DFT results

As2BaCd2 (Pnma) was studied in HSE06+D3, where its calculated least direct gap equals 0.85 eV, its density equals 6.60 g/cm³ and its energy above competing phases equals 38 meV/atom. In experiments on As2BaCd2 (CaAl2Si2-type trigonal, P-3m1), the band gap is 0.4 eV (ceramic, four-probe electrical resistivity versus temperature).
Within DFT-HSE06, Li8O6Ta (P-1) is found to have a calculated least direct gap of 1.81 eV.
1T-germanium(IV) sulfide was studied in DFT-HSE06, where its calculated least direct gap equals 1.97 eV.
KNaRuOsO6 (R-3) was studied in DFT-HSE06, where its calculated least direct gap equals 1.09 eV.
Within r2SCAN+U, MgMo2O5 (Cmcm) is found to have a calculated least direct gap of 1.71 eV.
Within HSEsol, magnesium sulphide (F-43m) is found to have a calculated least direct gap of 4.45 eV, a density of 2.09 g/cm³ and an energy above competing phases of 64 meV/atom. Measurements on MgS (cubic, Fm-3m) find a density of 2.68 g/cm³ (theoretical density).
Within DFT-HSE06, AcZnAsO (Cmcm) is found to have a calculated least direct gap of 0.26 eV, a density of 8.18 g/cm³ and an energy above competing phases of 321 meV/atom.
Within DFT-HSE06, BeGeP2 (Pmma) is found to have a calculated least direct gap of 0.23 eV.
Within DFT-HSE06, Ge3Se10Zn4 (I-42d) is found to have a calculated least direct gap of 2.40 eV.
Au2CdS4Sn (P-1) was studied in HSEsol, where its calculated least direct gap equals 1.56 eV, its density equals 6.74 g/cm³ and its energy above competing phases equals 33 meV/atom.
Nb3O6Sc (R32) was studied in DFT-HSE06, where its calculated least direct gap equals 2.13 eV, its calculated band gap with spin-orbit coupling equals 1.73 eV, its density equals 5.87 g/cm³ and its energy above competing phases equals 18 meV/atom.
O4PtTi (Cmmm) was studied in r2SCANh, where its calculated least direct gap equals 0.98 eV, its density equals 8.05 g/cm³ and its energy above competing phases equals 10 meV/atom.
Within PBE0, AlF6Ga (P312) is found to have a calculated least direct gap of 9.40 eV, a density of 4.18 g/cm³ and an energy above competing phases of 53 meV/atom.
Within DFT-HSE06, S2SeZn3 (Cmc21) is found to have a calculated least direct gap of 3.09 eV and a calculated band gap with spin-orbit coupling of 3.03 eV.
BeTe2Zn (P-4m2) was studied in DFT-HSE06, where its calculated least direct gap equals 2.79 eV.
delafossite LuAgO2 (R-3m) was studied in r2SCANh, where its calculated least direct gap equals 4.22 eV, its calculated band gap with spin-orbit coupling equals 3.26 eV, its density equals 8.38 g/cm³ and its energy above competing phases equals -7 meV/atom.
GeMg3Se4 (P4/nmm) was studied in DFT-HSE06, where its calculated least direct gap equals 0.88 eV.
IPZn2 (Pna21) was studied in DFT-HSE06, where its calculated least direct gap equals 2.95 eV.
Within HSE06+D3, Al4Bi2InSb3 (R3m) is found to have a calculated least direct gap of 1.12 eV and an energy above competing phases of 56 meV/atom.
Within DFT-HSE06, B2O6SnZn (R-3) is found to have a calculated least direct gap of 5.58 eV, a density of 5.18 g/cm³ and an energy above competing phases of 32 meV/atom.
GaMgSbSe (Pmm2) was studied in DFT-HSE06, where its calculated least direct gap equals 1.13 eV.
Within DFT-HSE06, Ba2S6Sc2Yb (C2/c) is found to have a calculated least direct gap of 1.30 eV.
Within DFT-HSE06, Cl4SSeSnZn2 (Pmm2) is found to have a calculated least direct gap of 2.17 eV and a calculated band gap with spin-orbit coupling of 1.84 eV.
Bi4CaCo4Hf3Sc2Te2 (P3m1) was studied in DFT-HSE06, where its calculated least direct gap equals 0.65 eV.